W4Se7Te (P3m1), +1% biaxial strain in the (0001) plane by PBE+D3(BJ) -> a-axis length 3.340 Å, c lattice constant 25.72 Å, volumetric mass density 9.460 g/cm3, average nearest-neighbour interatomic distance 2.559 Å, shortest Te–neighbor distance in the first coordination shell 2.711 Å, largest Te–ligand distance in the first coordination shell 2.711 Å
YAlO$_{3}$ (yttrium orthoaluminate) (Imma) by DFT-PBEsol -> a-axis length 5.197 Å, b-axis lattice constant 7.416 Å, c lattice constant 5.240 Å, volumetric mass density 5.390 g/cm3, average nearest-neighbour interatomic distance 1.956 Å, shortest Al–neighbor distance in the first coordination shell 1.883 Å; vs experimental value: YAlO3 (perovskite, Pnma): density 5.37 g/cm³ (single crystal)
MnFe2 (P-3m1), -4.5% biaxial strain in the (0001) plane by DFT (LDA) -> a-axis length 2.293 Å, c lattice constant 6.026 Å, volumetric mass density 10.09 g/cm3, average nearest-neighbour interatomic distance 2.293 Å, shortest Mn–neighbor distance in the first coordination shell 2.293 Å, largest Mn–ligand distance in the first coordination shell 2.408 Å
K4CuAgP2 (C2/m), +1.5% biaxial strain in the (100) plane by DFT-PBEsol -> a-axis length 7.410 Å, b-axis lattice constant 9.903 Å, c lattice constant 5.852 Å, volumetric mass density 3.015 g/cm3, average nearest-neighbour interatomic distance 2.816 Å, shortest K–neighbor distance in the first coordination shell 3.354 Å
Ti3Co3Ge2Si (P-6), -1% biaxial strain in the (0001) plane by DFT-PBEsol -> a-axis length 5.973 Å, c lattice constant 3.763 Å, volumetric mass density 7.053 g/cm3, average nearest-neighbour interatomic distance 2.387 Å, shortest Ti–neighbor distance in the first coordination shell 2.558 Å, largest Ti–ligand distance in the first coordination shell 2.666 Å
In3PSb2 (Imm2), -1.5% uniaxial strain along [100] by DFT-PBEsol -> a-axis length 4.391 Å, b-axis lattice constant 13.38 Å, c lattice constant 6.341 Å, volumetric mass density 5.515 g/cm3, average nearest-neighbour interatomic distance 2.637 Å, shortest Sb–neighbor distance in the first coordination shell 2.789 Å
Pb$_{6}$S$_{5}$Se (C2/m), at 2 GPa by DFT-PBEsol -> a-axis length 13.12 Å, b-axis lattice constant 5.866 Å, c lattice constant 8.302 Å, volumetric mass density 8.126 g/cm3, average nearest-neighbour interatomic distance 2.912 Å, shortest Se–neighbor distance in the first coordination shell 2.933 Å
PtNi$_{3}$Ge$_{2}$Si$_{2}$ (Pm), +1% uniaxial strain along [010] by DFT-PBEsol -> a-axis length 5.301 Å, b-axis lattice constant 3.477 Å, c lattice constant 11.54 Å, volumetric mass density 8.940 g/cm3, average nearest-neighbour interatomic distance 2.330 Å, shortest Ge–neighbor distance in the first coordination shell 2.306 Å
In2AlSb3 (Cm) by DFT-PBEsol -> a-axis length 14.99 Å, b-axis lattice constant 4.530 Å, c lattice constant 12.78 Å, volumetric mass density 5.260 g/cm3, average nearest-neighbour interatomic distance 2.720 Å
TiFe$_{5}$Co$_{6}$ (P2/m) by DFT (LDA) -> a-axis length 6.159 Å, b-axis lattice constant 2.848 Å, c lattice constant 7.777 Å, volumetric mass density 8.747 g/cm3, average nearest-neighbour interatomic distance 2.390 Å, angle between the a and c axes of the conventional cell 108.7 degrees
Cs3FeZn2F9 (P63/mmc) by PBE+U -> a-axis length 6.238 Å, c lattice constant 14.87 Å
LaYNb$_{2}$O$_{8}$ (C2), -0.5% uniaxial strain along [010] by DFT-PBE -> a-axis length 7.343 Å, b-axis lattice constant 11.34 Å, c lattice constant 5.232 Å, volumetric mass density 5.587 g/cm3, average nearest-neighbour interatomic distance 1.970 Å, shortest La–neighbor distance in the first coordination shell 2.463 Å
In2GaAlS6 (P-6m2), at 1 GPa by DFT-PBE -> a-axis length 3.979 Å, c lattice constant 15.43 Å, volumetric mass density 4.069 g/cm3, average nearest-neighbour interatomic distance 2.449 Å, shortest In–neighbor distance in the first coordination shell 2.671 Å, largest In–ligand distance in the first coordination shell 2.678 Å
Na$_{3}$Mn$_{2}$PdO$_{6}$ (C2/m) by PBE+U -> a-axis length 5.570 Å, b-axis lattice constant 9.222 Å, c lattice constant 5.757 Å, angle between the a and c axes of the conventional cell 110.5 degrees
Ti$_{4}$CN$_{3}$ (R-3m), -0.75% biaxial strain in the (0001) plane by DFT-PBEsol -> a-axis length 2.967 Å, c lattice constant 29.45 Å, volumetric mass density 5.446 g/cm3, average nearest-neighbour interatomic distance 2.101 Å, shortest Ti–neighbor distance in the first coordination shell 2.096 Å, largest Ti–ligand distance in the first coordination shell 2.127 Å
Pb$_{2}$ZrTiO$_{6}$ (PZT 50/50) (Pmm2) by DFT-PBEsol -> a-axis length 4.012 Å, b-axis lattice constant 7.940 Å, c lattice constant 4.264 Å, volumetric mass density 7.940 g/cm3, average nearest-neighbour interatomic distance 2.036 Å
Sn$_{3}$C$_{2}$Ge (P6$_{3}$mc), +1.5% biaxial strain in the (11-20) plane by DFT-PBEsol -> a-axis length 3.785 Å, c lattice constant 19.51 Å, volumetric mass density 6.300 g/cm3, average nearest-neighbour interatomic distance 2.273 Å, shortest Ge–neighbor distance in the first coordination shell 2.534 Å, largest Ge–ligand distance in the first coordination shell 2.682 Å
GeY2Sb2Te7 (P3m1), +3% biaxial strain in the (0001) plane by rev-vdW-DF2 -> a-axis length 4.427 Å, c lattice constant 23.43 Å, volumetric mass density 5.794 g/cm3, average nearest-neighbour interatomic distance 3.038 Å, shortest Y–neighbor distance in the first coordination shell 3.025 Å, largest Y–ligand distance in the first coordination shell 3.176 Å
Bi$_{8}$Te$_{9}$ (R-3m) by r²SCAN+D3(BJ) -> a-axis length 4.415 Å, c lattice constant 105.6 Å, volumetric mass density 7.882 g/cm3, average nearest-neighbour interatomic distance 3.095 Å; vs experimental value: a = 4.425 Å (powder XRD)
Cr2AlNbSe6 (R3) by DFT-PBEsol -> a-axis length 6.356 Å, c lattice constant 16.80 Å, volumetric mass density 5.912 g/cm3, average nearest-neighbour interatomic distance 2.494 Å, shortest Se–neighbor distance in the first coordination shell 2.474 Å, largest Se–ligand distance in the first coordination shell 2.632 Å
Pt2GeSi (Pmc21) by DFT-PBE -> a-axis length 3.700 Å, b-axis lattice constant 6.083 Å, c lattice constant 5.744 Å, volumetric mass density 12.61 g/cm3, average nearest-neighbour interatomic distance 2.449 Å
Ge$_{5}$SiN$_{8}$ (R-3m), -1.5% biaxial strain in the (0001) plane by DFT-PBE -> a-axis length 5.729 Å, c lattice constant 14.29 Å, volumetric mass density 6.171 g/cm3, average nearest-neighbour interatomic distance 1.908 Å, shortest N–neighbor distance in the first coordination shell 1.889 Å, largest N–ligand distance in the first coordination shell 1.996 Å
MnP-type palladium monogermanide, +1% biaxial strain in the (010) plane by DFT-PBEsol -> a-axis length 5.766 Å, b-axis lattice constant 3.520 Å, c lattice constant 6.261 Å, volumetric mass density 9.360 g/cm3, average nearest-neighbour interatomic distance 2.490 Å, shortest Pd–neighbor distance in the first coordination shell 2.490 Å; vs experimental value: PdGe (Pnma): a = 5.782, b = 3.481, c = 6.259 Å (diffraction, on the paper's own axes)
BaFe2Ge2O8 (P-3c1) by PBE+U -> a-axis length 5.587 Å, c lattice constant 16.54 Å
NaLaSn$_{2}$O$_{6}$ (Fm-3m), at 2.5 GPa by DFT-r2SCAN -> a-axis length 8.017 Å, volumetric mass density 6.384 g/cm3, average nearest-neighbour interatomic distance 2.170 Å, shortest Sn–neighbor distance in the first coordination shell 2.004 Å, largest Sn–ligand distance in the first coordination shell 2.004 Å, ΔV/V$_{0}$ -1.370 %
Tm$_{7}$Co$_{4}$InGe$_{12}$ (P4/m) by DFT-PBE -> a-axis length 10.30 Å, c lattice constant 4.168 Å
W$_{3}$Re (Immm), -1.6% uniaxial strain along [010] by DFT-r2SCAN -> a-axis length 3.169 Å, b-axis lattice constant 4.389 Å, c lattice constant 8.958 Å, volumetric mass density 19.66 g/cm3, average nearest-neighbour interatomic distance 2.707 Å, shortest W–neighbor distance in the first coordination shell 2.707 Å
SnCd$_{3}$Se$_{2}$Te$_{2}$ (C2/m), -1% biaxial strain in the (001) plane by DFT-PBEsol -> a-axis length 13.67 Å, b-axis lattice constant 4.140 Å, c lattice constant 7.260 Å, volumetric mass density 7.150 g/cm3, average nearest-neighbour interatomic distance 2.847 Å, shortest Sn–neighbor distance in the first coordination shell 2.948 Å
Sr$_{3}$CoC$_{7}$ (Cmcm) by DFT-PBE -> a-axis length 3.758 Å, b-axis lattice constant 13.36 Å, c lattice constant 13.33 Å
Na$_{5}$Cl$_{4}$Br (R-3m), +1.2% biaxial strain in the (0001) plane by DFT-PBEsol -> a-axis length 4.050 Å, c lattice constant 48.50 Å, volumetric mass density 2.435 g/cm3, average nearest-neighbour interatomic distance 2.833 Å, shortest Na–neighbor distance in the first coordination shell 2.822 Å, largest Na–ligand distance in the first coordination shell 2.924 Å
rock-salt InN (Fm-3m) by DFT-PBEsol -> a-axis length 4.650 Å, volumetric mass density 8.509 g/cm3, average nearest-neighbour interatomic distance 2.325 Å, shortest In–neighbor distance in the first coordination shell 2.325 Å, largest In–ligand distance in the first coordination shell 2.325 Å; vs experimental value: InN (wurtzite, P63mc): density 6810 kg/m³ (300 K)
ZrTiSiGe (Pmmm) by DFT-PBEsol -> a-axis length 3.774 Å, b-axis lattice constant 3.827 Å, c lattice constant 4.564 Å, volumetric mass density 6.040 g/cm3, average nearest-neighbour interatomic distance 2.688 Å